DFT results

Compound  Space group  Case  Theory  Remark  VBM depth below vacuum [eV]  expt.
rhombohedral ordered Cd₀.₅Hg₀.₅Te  R3m, no. 160  (11-20)-oriented surface, film thickness 4.6 Å  DFT-HSE06  -  5.6  -
black orthorhombic CsPbI₃  -  (010)-oriented surface, film thickness 4.9 Å  WC  -  5.9  CsPbI3 (orthorhombic perovskite, Pnma): ionisation energy 6.25 eV (film, UPS with fitted band onset)
ordered ZrNCl₀.₇₅Br₀.₂₅  -  nanosheet  DFT-PBE  doubtful  6.6  -
rhombohedral ordered Ga₀.₆Al₀.₄As₀.₄Sb₀.₆  R3m, no. 160  (11-20)-oriented surface, film thickness 4.3 Å  DFT-PBE  -  5.1  -